Computed values

According to r2SCAN meta-GGA, trigonal Au1 Ni2 Sn2 (P3m1, trigonal) has a density of states within about 0.2 eV of the Fermi level of 0.382 states/eV per atom.
At the GGA-PBEsol level, NaCaLaF6 (P3) (-1% biaxial strain in the (0001) plane) shows a lowest optical phonon at the zone centre (negative if imaginary) of 92.36 cm⁻¹, a mean electronic relative permittivity of 2.511, a long-wavelength refractive index (mean over directions) of 1.585 and a birefringence (extraordinary less ordinary index) of 0.029.
At the BLYP level, trigonal Al1 As1 Ga3 N3 (P3m1, trigonal) shows a density of states within about 0.2 eV of the Fermi level of 0.109 states/eV per atom.
At the r²SCAN+SOC level, orthorhombic ordered WSi$_{0.75}$Ge$_{1.25}$ (Imm2, orthorhombic) shows a density of states within about 0.4 eV of the Fermi level of 0.175 states/eV per atom and an energy of mixing from WSi2 and WGe2 in the I4/mmm structure of 25.73 meV/atom.
According to vdW-DF, rhombohedral Ba1 Cu1 Si1 Zn1 (R3m, rhombohedral) has a volume of 24 Å³/atom.
At the r²SCAN+D3(BJ) level, monoclinic Ba3 Mo1 O6 (C2/m, monoclinic) ((010) biaxial strain, ε$_{∥}$ = +2%, ε$_{⊥}$ = 0) shows a calculated band gap of 2.3 eV.
At the HSE06 hybrid DFT level, tetragonal Al1 Cu2 Ni1 (P4/mmm, tetragonal) shows a volume of 12 Å³/atom.
According to HSE06 hybrid DFT, Al3InPAsSb2 (Cm) (remark: doubtful: it includes the strain energy of another functional's geometry) has an energy of mixing from In4PAsSb2 and Al4PAsSb2 in the I-42m structure of 2.723 meV/atom.
According to GGA-PBEsol, wurtzite BeO (P63mc) (+2% biaxial strain in the (10-10) plane) has a volume of 7 Å³/atom. Measurements on unstrained BeO (P63mc) find a volume of 6.90 Å³/atom (diffraction).
According to Stillinger-Weber (force field), rhombohedral ordered Cd$_{0.2}$Hg$_{0.6}$Zn$_{0.2}$S (R3m, rhombohedral) (under 1 GPa pressure) has a volume of 24 Å³/atom.
At the PET-OMAD-S (machine-learned potential) level, hexagonal Ag5 Hf1 (P$\bar{6}$2m, hexagonal) shows an elastic constant C44 of 28.61 GPa, a Poisson's ratio (Hill average) of 0.351, a longitudinal speed of sound in a polycrystal of 3.916 km/s, a transverse speed of sound in a polycrystal of 1.873 km/s and an elastic Debye temperature of 243.0 K.
At the B3LYP level, In3Al2P2As3 (R3m) shows a calculated smallest direct gap of 1.214 eV, a shear modulus (Hill average) of 36.56 GPa, a Young's modulus (Hill average) of 91.39 GPa, an elastic constant C11 of 114.8 GPa, an elastic constant C12 of 36.05 GPa and an elastic constant C13 of 29.62 GPa.
At the WC level, wurtzite SiGe (P63mc) (at 4 GPa) (remark: without LO-TO splitting) shows a top optical phonon of 426 cm-1. Experiment gives Si0.5Ge0.5 (diamond-type random alloy, Fd-3m) a highest zone-centre phonon of 490 cm⁻¹ (film, 300 K, Raman scattering).
At the HSE06 hybrid DFT level, rhombohedral N2 Ti1 Y1 (R$\bar{3}$m, rhombohedral) shows a lowest optical phonon at the zone centre (negative if imaginary) of 174.7 cm⁻¹.
According to r²SCANh, tetragonal Ag1 Hg2 In1 S4 (I$\bar{4}$2m, tetragonal) (uniaxial strain ∥ [001]: +1%) has a calculated smallest direct gap of 0.854 eV, an energy relative to the unstrained cell of 0.191 meV/atom and a uniaxial stress, positive in tension of 0.246 GPa.
According to GGA-PBEsol, tetragonal Ag2 Cd1 Si1 Te4 (I$\bar{4}$2m, tetragonal) has an elastic constant C33 of 59.82 GPa, an elastic constant C44 of 21.04 GPa, a Poisson's ratio (Hill average) of 0.358, a longitudinal speed of sound in a polycrystal of 3.414 km/s, a transverse speed of sound in a polycrystal of 1.605 km/s and an elastic Debye temperature of 172.0 K.